{"formula": "trigonal As1 Bi2 In4 N1", "sg": "P3m1", "case": "lattice fixed to that of In4NAsSb2", "xc": "HSE06", "calculated band gap [eV]": 0.00}
{"formula": "monoclinic Al6 As6 Ga1 N1", "sg": "Cm", "xc": "MACE-MPA-0 (machine-learned potential)", "lowest optical-branch frequency at the BZ center (negative for an imaginary mode) [1/cm]": 68.26}
{"formula": "rhombohedral Cr1 Ni3 Te4", "sg": "R3m", "case": "120° spiral magnetic order", "xc": "LDA", "electronic DOS in a window of about ±0.4 eV centered on the Fermi energy [states/eV per atom]": 0.841, "largest on-site spin moment [Bohr magnetons]": 0.679}
{"formula": "monoclinic S1 Se1 Y1", "sg": "Cm", "xc": "PBEsol", "m_e* [m0]": 0.37}
{"formula": "orthorhombic Li3 O4 P1", "sg": "Pnma", "case": "under biaxial strain of +3% in the (010) plane, other dimensions fixed", "xc": "PET-OMAD-S (machine-learned potential)", "remark": "without LO-TO splitting", "highest-frequency Γ mode without LO–TO splitting [1/cm]": 1090, "lab value": "unstrained Li3 O4 P1 (Pnma): highest zone-centre phonon 1153 cm⁻¹ (powder, infrared absorption)"}
{"formula": "hexagonal Cu3 Ni1", "sg": "P63/mmc", "xc": "PBEsol", "calculated band gap [eV]": 0.00, "lab value": "Cu0.75Ni0.25 (alloy, Fm-3m): band gap 0 eV (metallic, no gap)"}
{"formula": "Zr2Nb2AlGa", "sg": "Imma", "xc": "PBEsol", "electronic DOS in a window of about ±0.4 eV centered on the Fermi energy [states/eV per atom]": 0.853, "E − E(P4/nmm ordering) [meV per atom]": 2.846}
{"formula": "cubic S3 Si1 Sr1", "sg": "Pm-3m", "xc": "WC", "electronic DOS in a window of about ±0.2 eV centered on the Fermi energy [states/eV per atom]": 0.397}
{"formula": "rhombohedral Hg5 Mg2 Se7", "sg": "R-3m", "xc": "r2SCAN", "E_f [eV/atom]": -0.46}
{"formula": "Hf3Fe4Ga", "sg": "R-3m", "xc": "HSE06", "average volume per atom [Å^3/atom]": 14.3}
{"formula": "tetragonal Al1 Cu7", "sg": "I4/mmm", "xc": "r2SCAN", "E_f [eV/atom]": -0.10}
{"formula": "cubic Co4 Pt1 Ti1", "sg": "F-43m", "xc": "SevenNet-l3i5 (machine-learned potential)", "E_f [eV/atom]": -0.30}
{"formula": "cubic Bi1 Th1", "sg": "Pm-3m", "xc": "PBEsol", "E_f [eV/atom]": -0.59}
{"formula": "monoclinic B1 C1 Ni2", "sg": "Cc", "xc": "PET-OMat-S (machine-learned potential)", "v_t (polycrystal) [km s⁻¹]": 2.551, "Debye temperature from elastic wave velocities [K]": 420.7}
{"formula": "orthorhombic B3 Fe2", "sg": "Cmcm", "xc": "PBEsol", "calculated band gap [eV]": 0.00}
{"formula": "monoclinic C6 Cl2 N2 S4", "sg": "P21/c", "case": "(001) plane strained biaxially by +2.4%", "xc": "r2SCAN+D4", "calculated minimum direct energy gap [eV]": 1.006}
{"formula": "Bi2S3O10", "sg": "C2/c", "xc": "r2SCAN", "calculated minimum direct energy gap [eV]": 4.146}
{"formula": "MnAuAg", "sg": "I4mm", "xc": "rMS-RPBEl", "remark": "doubtful: it includes the strain energy of another functional's geometry", "E_f [eV/atom]": -0.16}
{"formula": "β-KrF2", "sg": "P42/mnm", "case": "at 4 GPa", "xc": "HSE06+D3", "calculated minimum direct energy gap [eV]": 5.206, "hole effective mass m_h* harmonically averaged over directions [m0]": 1.644}
{"formula": "monoclinic C4 Hf1 Ta3", "sg": "C2/m", "xc": "MACE-MPA-0 (machine-learned potential)", "average volume per atom [Å^3/atom]": 11.4}
{"formula": "SrP", "sg": "C2/m", "xc": "LDA", "remark": "doubtful: it includes the strain energy of another functional's geometry", "E_f [eV/atom]": -0.95}
{"formula": "orthorhombic Ir1 Zn3 Zr4", "sg": "Pmmm", "xc": "PET-MAD-S 1.6 (machine-learned potential)", "remark": "doubtful: it relaxed to a cell whose proportions differ from the given one's by over 8%; without LO-TO splitting", "highest-frequency Γ mode without LO–TO splitting [1/cm]": 232}
{"formula": "Mg3Zn5S6Se2", "sg": "P3m1", "xc": "PET-MAD-S 1.6 (machine-learned potential)", "stiffness matrix element C44 [GPa]": 21.01, "Hill-averaged Poisson ratio": 0.318, "longitudinal sound velocity v_l (polycrystalline) [km s⁻¹]": 5.237, "v_t (polycrystal) [km s⁻¹]": 2.704, "Debye temperature from elastic wave velocities [K]": 324.1}
{"formula": "trigonal Hf1 O6 S2", "sg": "P-3m1", "xc": "LDA", "E_f [eV/atom]": -2.30}
{"formula": "rhombohedral As1 Ca2 Ni3", "sg": "R-3m", "xc": "SCAN+rVV10", "electronic DOS in a window of about ±0.2 eV centered on the Fermi energy [states/eV per atom]": 0.543}
{"formula": "orthorhombic Ni2 Si1", "sg": "Pnma", "case": "(100) plane strained biaxially by -0.75%", "xc": "mBEEF", "calculated band gap [eV]": 0.00, "lab value": "unstrained Ni2 Si1 (Pnma): band gap 0 eV (metallic, no gap)"}
{"formula": "hexagonal Ge3 Sc5", "sg": "P63/mcm", "xc": "PET-OMAD-S (machine-learned potential)", "average volume per atom [Å^3/atom]": 19.5}
{"formula": "trigonal Co1 In3 Pt2", "sg": "P-3m1", "xc": "rVV10", "E_f [eV/atom]": -0.14}
{"formula": "Y2PdAu3Ga4", "sg": "P-4m2", "case": "on the lattice of Y2PdCu3Ga4", "xc": "HSE06", "calculated band gap [eV]": 0.00}
{"formula": "rhombohedral ordered MoS1.5Se0.5", "sg": "R3m", "xc": "r2SCAN", "remark": "doubtful: it includes the strain energy of another functional's geometry", "E_f [eV/atom]": -0.93}
{"formula": "triclinic C6H9N5Pd", "sg": "P-1", "case": "at 8 GPa", "xc": "r2SCAN+rVV10", "calculated minimum direct energy gap [eV]": 2.925}
{"formula": "Ni3N", "sg": "P6322", "case": "+2% biaxial strain in the (10-10) plane", "xc": "HISS", "average volume per atom [Å^3/atom]": 9.7}